Calculated properties

| crystal | space group | case | theory | remark | volume [Å³ per atom] | experiment |
|---|---|---|---|---|---|---|
| Mg₄AsSe₂Cl | #139 | - | DFT-PBEsol | - | 20 | - |
| CsRb₂KS₂ | #115 | - | rev-vdW-DF2 | - | 39 | - |
| cubic perovskite CsYbCl₃ | #221 | +1.6% [110] uniaxial strain | DFT-r2SCAN | - | 32 | - |
| Hf₃Co | #123 | - | SevenNet-0 (machine-learned potential) | doubtful: it relaxed to a cell whose proportions differ from the given one's by over 8% | 19 | - |
| Si4GeSn3 | R3m | -1% biaxial strain in the (0001) plane | PET-OMAD-S (machine-learned potential) | - | 25 | - |
| Sr4SnTe5 | I4/mmm | - | DFT-PBEsol | - | 35 | - |
| LiIrSSe | #160 | - | MACE-MPA-0 (machine-learned potential) | - | 22 | - |
| MoCo | P4/mmm | - | HSE12s | - | 12 | - |
| Tl₂Ga₂S₃Te | #156 | at 2 GPa | r2SCAN+D3(BJ) | - | 25 | - |
| IrRhPt₁₀ | #139 | at 1.5 GPa | HSEsol | - | 14 | - |
| K₂ZnS₂ | #72 | - | TM | - | 25 | - |
| RbK2P | Fm-3m | - | BEEF-vdW | - | 35 | - |
| HfTa₂Mo₃C₆ | #123 | - | PET-MAD-S 1.6 (machine-learned potential) | - | 11 | - |
| K₂TaNbO₆ | #44 | - | DFT-PBEsol | - | 13 | - |
| Ga₅Al₂As₄Sb₃ | #160 | -1% (10-10) biaxial strain | r2SCAN+D4 | - | 25 | - |
| Ni₂CuGa₃ | #164 | - | DFT-PBEsol | - | 12 | - |
| Mg₂Pb₃S₅ | #166 | +1% [1-100] uniaxial strain | r2SCAN+rVV10 | - | 23 | - |
| RaAl₂H₆ | #160 | - | DFT-PBEsol | - | 17 | - |
| WMoS₃Se | #156 | - | GFN1-xTB (tight binding) | doubtful: it relaxed to a cell whose proportions differ from the given one's by over 8% | 18 | - |
| InS | #12 | - | r2SCAN+rVV10 | - | 26 | InS (Pnnm): volume = 23.29 Å³/atom (diffraction) |
| Mg2MnHf3Ir6 | Immm | - | PET-OMat-S (machine-learned potential) | - | 16 | - |
| MgCdZn₃Te₅ | #44 | - | PET-MAD-S 1.6 (machine-learned potential) | - | 31 | - |
| HfNbIn | #107 | - | r2SCAN+SOC | - | 20 | - |
| Nb₅Mo | #65 | -3.6% [010] uniaxial strain | HSEsol | - | 17 | - |
| WCo₃Al₂ | #123 | -1.5% (001) biaxial strain | AM05 | - | 11 | - |
| tetragonal BaTiO₃ | - | -0.8% (110) biaxial strain | SOGGA | - | 12 | unstrained BaTiO3 (P4mm): volume = 12.86 Å³/atom (diffraction) |
| CsCl-type AuMg | - | - | DFT-r2SCAN | - | 18 | volume = 17.48 Å³/atom (diffraction) |
| RuAu | #70 | - | DFT-HSE06 | - | 15 | - |
| AuSnSb | #156 | at 1.5 GPa | DFT-r2SCAN | - | 24 | - |
| NaBaHgSb | F-43m | - | PBEsol+D3 | - | 31 | - |
| RbTlCuAuI₄ | #5 | -0.5% [100] uniaxial strain | HSE12s | - | 42 | - |
| NaAg2AlF6 | R-3 | - | DFT-HSE06 | - | 13 | - |